formula; space group; case; experimental value; method; remark; result
monoclinic Y2TiMoCSi2; Cm; Cm order with 33% unlike pairs; -; DFT (PBEsol); -; computed E_g 0.00 eV
tetragonal SrO2; I4/mmm; at 12 GPa; -; HSE06 hybrid DFT; -; computed E_g 4.51 eV
Sr2CrSbO6; C2/m; spins 120° spiral; -; HSE06 hybrid DFT; -; magnetization M 0.00 μB/atom
rhombohedral Sr3Ta2O8; R-3m; +1% uniaxial strain along [1-100]; -; DFT (PBEsol); -; "strain-induced change in total energy 0.270 meV/atom; uniaxial tensile stress (negative in compression) 0.721 GPa"
MnFePtNi5; Amm2; +3% uniaxial strain along [100]; -; HSE06 hybrid DFT; -; computed E_g 0.00 eV
NaBiTi2O6; C2/c; -; Na0.5Bi0.5TiO3 (alloy, rhombohedral perovskite, R3c): density = 6.01 g/cm³ (ceramic, X-ray density, powder XRD Rietveld); HSE06 hybrid DFT; -; "cell parameter a 11.14 Å; cell parameter along the b axis 9.943 Å; unit-cell parameter c 6.148 Å; calculated density 4.444 g/cc; average nearest-neighbor distance 1.885 Å; lattice angle β of the conventional cell 111.5 deg"
KIn3As2Se2; P-4m2; -; -; SG4; without LO-TO splitting; ω_max(Γ) 226 cm-1
BaZnSi; P63/mmc; -1.2% biaxial strain in the (10-10) plane; unstrained BaZnSi (P63/mmc): volume = 26.90 Å³/atom (diffraction); DFT (PBEsol); -; volume per atom 25.4 Å3/atom
CuWS4; P2/c; at 6 GPa; -; DFT (PBEsol); -; electronic density of states near the Fermi level (within about 0.4 eV) 0.482 states/eV per atom
TiNb3C3; R3m; -; -; r2SCAN meta-GGA; -; "cell parameter a 3.115 Å; unit-cell parameter c 30.68 Å; calculated density 7.005 g/cc; average nearest-neighbor distance 2.175 Å"
hexagonal WMo2Se6; P-6m2; +3% biaxial strain in the (0001) plane, other dimensions held; -; rev-vdW-DF2; -; "harmonic mean of the directional hole effective masses 0.954 m_0; strain-induced change in total energy 23.38 meV/atom; mean in-plane stress (negative in compression) 5.683 GPa"
La2AsBi; P4/mmm; -; -; r2SCAN meta-GGA; -; volume per atom 33.4 Å3/atom
trigonal Lu3PBi2; P-3m1; -; -; r2SCAN meta-GGA; -; volume per atom 26.6 Å3/atom
RuNi6Ag3; P3m1; -; -; MACE-MPA-0 (machine-learned potential); -; formation energy 0.22 eV atom⁻¹
monoclinic Sr2Ca4SeTe5; C2/m; -1% uniaxial strain along [010]; -; HSE06 hybrid DFT; -; volume per atom 32.9 Å3/atom
tetragonal Hf3FeIr2; P4/mmm; -; -; r2SCAN meta-GGA; doubtful: the run may have ended in a false, metastable or unconverged electronic or spin state; "electronic density of states near the Fermi level (within about 0.2 eV) 0.762 states/eV per atom; near-E_F spin polarization -1.46 %; largest local spin magnetic moment μ_spin 0.177 μB"
monoclinic NiAg2Cu2Al5; Cm; -; -; PBEsol+DMFT; -; computed E_g 0.00 eV
MgCdZnSe3; P63mc; at 1.5 GPa; -; PET-OMat-S (machine-learned potential); -; volume per atom 26.0 Å3/atom
orthorhombic Lu2O3; Cmcm; -2% biaxial strain in the (010) plane; unstrained Lu2O3 (cubic, Ia-3): band gap = 5.8 eV; HSE06 hybrid DFT; -; "computed minimum direct energy gap 4.212 eV; median ħω of optical transitions 11.07 eV"
orthorhombic Ag2SbInSe4; Ama2; -; -; MACE-MPA-0 (machine-learned potential); without LO-TO splitting; ω_max(Γ) 208 cm-1
hcp Sn; P63/mmc; -; Sn (beta-Sn, body-centred tetragonal, I41/amd): highest zone-centre phonon = 125.1 cm⁻¹ (300 K, Raman scattering); DFT (PBEsol); without LO-TO splitting; ω_max(Γ) 109 cm-1
Ag5Li3; P4/mmm; +1% biaxial strain in the (110) plane; -; HSE06 hybrid DFT; -; computed E_g 0.00 eV
C5H10N2O6; P21; at 4 GPa; C5H10N2O6 (P21) at ambient pressure: volume = 9.01 Å³/atom (80 K, diffraction); HSE06+D3(BJ); doubtful: the cell isn't fully relaxed; volume per atom 7.6 Å3/atom
KScSe2; P3m1; -; -; HSE06 hybrid DFT; -; computed minimum direct energy gap 2.921 eV